Computed values

CuNiHf (space group No. 63) by r2SCAN => average Bader charge of Hf 1.58 e, average Bader charge of Ni -1.15 e, average Bader charge of Cu -0.43 e
SnLa3 (space group No. 139) by r2SCAN => computed band gap including spin-orbit coupling 0.00 eV
YbCsSe2 (space group No. 194) by r2SCAN+rVV10 => mean Bader basin volume V_Bader of Cs 36.6 Å^3, mean Bader basin volume V_Bader of Yb 15.6 Å^3, mean Bader basin volume V_Bader of Se 36.7 Å^3
K2CeUO6 (space group Fm-3m) by r2SCAN => uranium 6d occupation number per atom 1.8, DOS-weighted average of E − E_VBM over occupied U 6d states -2.89 eV, uranium 5f occupation number per atom 2.5, DOS-weighted average of E − E_VBM over occupied U 5f states -1.73 eV, oxygen 2p occupation number per atom 4.7, DOS-weighted average of E − E_VBM over occupied O 2p states -1.74 eV
Bi3SbTe6 (space group No. 166) by r2SCAN+rVV10 => stiffness coefficient c11 71.5 GPa, stiffness coefficient c12 18.9 GPa, stiffness coefficient c13 18.5 GPa, stiffness coefficient c33 32.6 GPa, stiffness coefficient c44 20.0 GPa, stiffness coefficient c14 10.4 GPa
Ba2MgZn3Si4 (space group P-4m2) by r2SCAN => Ba 5d partial density of states at the Fermi level per eV per Ba atom 0.16, Zn 3d partial density of states at the Fermi level per eV per Zn atom 0.014, Si 3p partial density of states at the Fermi level per eV per Si atom 0.40
MnWSc (space group No. 74) by r2SCAN => N(EF) with SOC 0.81 per eV per atom, spin-orbit-corrected cohesive energy E_coh 4.89 eV per atom
Zr5InS8 (space group No. 12) by r2SCAN => average Bader charge of In 0.70 e, average Bader charge of Zr 1.91 e, average Bader charge of S -1.28 e
PbGeI4 (space group No. 12) by r2SCAN+rVV10 => in-plane electron mass 0.27 m_e, density-of-states mass of conduction electrons 0.53 m_e, effective density of states in the conduction band at 300 K 9.7e+18 per cm³, energy separation to the next conduction band 0.38 eV, mh 1.2 m_e, in-plane hole mass 1.4 m_e
ordered Pd3Ga0.75Al0.25 (space group No. 123) by r2SCAN => palladium 4d occupation number per atom 9.3, palladium 4d band centre (filled states only, Fermi level at zero) -2.75 eV, gallium 4s occupation number per atom 1.2, gallium 4s band centre (filled states only, Fermi level at zero) -6.44 eV, gallium 4p occupation number per atom 1.9, gallium 4p band centre (filled states only, Fermi level at zero) -3.84 eV
Ga4Pt6Ba (space group No. 187) by r2SCAN => EFG Vzz (Ba) -3.28 ×10²¹ V/m², EFG asymmetry parameter η at the Ba site 0.00, magnitude of CQ(Ba) 18.7 MHz, Ba NQR frequency ν_NQR (highest line) 9.35 MHz
LiGa(BO3)(OH)·H2O (space group Cc) by r2SCAN + spin-orbit coupling => energy separation of the spin-split valence bands 2 meV, conduction band spin-splitting energy 0.00 meV
WNbSr2N5 (space group No. 36) by HSE06 => computed minimum direct band gap 3.15 eV, computed band gap including spin-orbit coupling 2.99 eV, computed SOC-corrected minimum direct gap 3.14 eV
Na2H6TeO10S (space group No. 9) by r2SCAN => EFG Vzz (Te) -4.84 ×10²¹ V/m², EFG asymmetry parameter η at the Te site 0.63, EFG Vzz (S) 1.20 ×10²¹ V/m², EFG asymmetry parameter η at the S site 0.82, magnitude of CQ(S) 2.01 MHz, S NQR frequency ν_NQR (highest line) 1.11 MHz
C20H15AuN2Sn (space group No. 15) by r2SCAN+rVV10 => nitrogen 2p occupation number per atom 3.7, DOS-weighted average of E − E_VBM over occupied N 2p states -3.48 eV, hydrogen 1s occupation number per atom 0.7, DOS-weighted average of E − E_VBM over occupied H 1s states -5.13 eV, gold 5d occupation number per atom 9.5, DOS-weighted average of E − E_VBM over occupied Au 5d states -2.21 eV
copper aluminum oxide (space group No. 122) by HSE06 => computed bandgap energy 1.6 eV
Mg3Y2 (space group No. 123) by r2SCAN => total magnetic moment per atom 0.0 μB per atom
SnAu6Mg2 (space group No. 12) by r2SCAN => minimum Mg–Au interatomic distance 2.82 Å, NN Au–Au separation 2.85 Å, minimum Au–Sn interatomic distance 2.88 Å
Fe5Ir (space group P4/mmm) by r2SCAN => bulk elastic modulus 202 GPa
Bi2Pt3S2 (space group No. 199) by r2SCAN => cell volume per atom 22 Å3/atom; vs observed: volume = 21.25 Å³/atom (diffraction)
La6Sb2As3Te (space group C2/m) by r2SCAN+rVV10 => tellurium 5s band centre (filled states only, Fermi level at zero) -11.78 eV, tellurium 5p occupation number per atom 4.4, tellurium 5p band centre (filled states only, Fermi level at zero) -3.51 eV
NaLuPd6O8 (space group Pm-3) by r2SCAN => shear modulus of elasticity 51.7 GPa, Young's modulus 142 GPa, Poisson's ratio 0.37, density ρ 8.46 g/cm^3, bulk modulus of elasticity 182 GPa, universal elastic anisotropy (AU) 0.82
AlInPt2Mg4 (space group No. 187) by r2SCAN => free-carrier plasma energy without interband screening 5.44 eV, minimum Drude plasma frequency over polarization directions 3.59 eV, ħω of the lowest plasmon 13.88 eV, solar absorptance at zero transmittance 40 %, T_vis of a 10 nm film 25 %, width of the energy range where the principal components of Re ε differ in sign 0.21 eV
K2SrZn2H8 (space group R-3m) by HSE06 => computed bandgap energy 5.0 eV